Computed values

We ran GGA-PBEsol on a (111)-oriented film of Fe3Pt (about 9 Å thick, with Cu for the outermost Fe) and found that its maximum local spin moment is 2.895 μB.

When WVS3Se (space group P3m1) is calculated with HSE03, the maximum local spin moment is 0.998 μB.

When a sheet of CdCl2-type CoCl2 (space group R-3m) (2 layers) is calculated with vdW-DF-cx, the maximum local spin moment is 2.459 μB.

We ran HSE06 on ScLa2FeO6 (space group R-3) (remark: not the ground state) and found that its maximum local spin moment is 2.822 μB.

When CdMnCl4 (space group C2/m) is calculated with r²SCAN, the maximum local spin moment is 4.432 μB.

We ran r²SCAN on LaGdO2S (space group P3m1) and found that its maximum local spin moment is 6.758 μB.

When the (0001) surface of Ni2O3 (space group R-3c) (6.6 Å film) is calculated with r²SCAN, the maximum local spin moment is 1.225 μB.

When wolframite-type manganese molybdate is calculated with vdW-DF-C09 (remark: not the ground state), the maximum local spin moment is 4.168 μB.

We ran r²SCAN on a neutral As-on-Ga antisite (site 5 of 5) in Ga5AlPAs5 (space group Pm) (24-atom cell) and found that its maximum local spin moment is 0.001 μB.

When a neutral Na vacancy in NaBiF6 (space group Fm-3m) (32-atom cell) is calculated with GGA-PBEsol, the maximum local spin moment is 0.088 μB.

We ran r²SCAN on AgCrTe2 (space group R3m) and found that its maximum local spin moment is 3.207 μB.

When the (100) surface of CaRuO3 (space group Pnma) (5.5 Å film) is calculated with GGA-PBEsol, the maximum local spin moment is 0.000 μB.

When rutile nickel difluoride (under -0.8% of biaxial strain in the (001) plane) is calculated with r2SCAN+rVV10, the maximum local spin moment is 1.698 μB. When unstrained NiF2 (rutile, P42/mnm) is measured, the ordered moment is 1.99 μB (powder, for Ni, neutron diffraction).

We ran LAK on an atomically thin sheet of chromium(III) bromide (space group R-3) (2 layers) and found that its maximum local spin moment is 3.032 μB.

When the (010) surface of MgFeF4 (space group Cmmm) (3.4 Å film) is calculated with GGA-PBEsol, the maximum local spin moment is 3.563 μB.

We ran HSE06 on a sheet of MnP2SnS6 and found that its maximum local spin moment is 4.391 μB.

We ran optB86b-vdW on a (001) film of Zr2Ag (about 12 Å thick, with Ti for the outermost Zr) and found that its maximum local spin moment is 1.236 μB.

When MgMnTe2 (space group P-4m2) is calculated with GGA-PBE, the maximum local spin moment is 4.162 μB.

We ran GGA-PBEsol on a Mo atom occupying an In lattice site in InGaO3 (space group R3c) (12.5% Mo) (remark: doubtful) and found that its maximum local spin moment is 1.535 μB.

We ran HSE06 on TiCrO4 (space group Pmn21) and found that its maximum local spin moment is 1.736 μB.

When MnSO4 (space group Cmcm) is calculated with GGA-PBEsol, the maximum local spin moment is 4.093 μB. Measurements on it find an ordered moment of 4.8 μB (for Mn, 4.2 K, neutron powder diffraction).

When a neutral missing As atom (site 2 of 5) in In6PAs5 (space group P3m1) (36-atom cell) is calculated with r²SCAN, the maximum local spin moment is 0.063 μB.

We ran mBJ on an In atom occupying a Ge lattice site (site 2 of 3) in Ge3Si3N8 (space group Cc) (1 in 6) and found that its maximum local spin moment is 0.284 μB.

When the (11-20) surface of O3-potassium chromium disulfide (3.6 Å film) is calculated with GGA-PBE, the maximum local spin moment is 2.938 μB.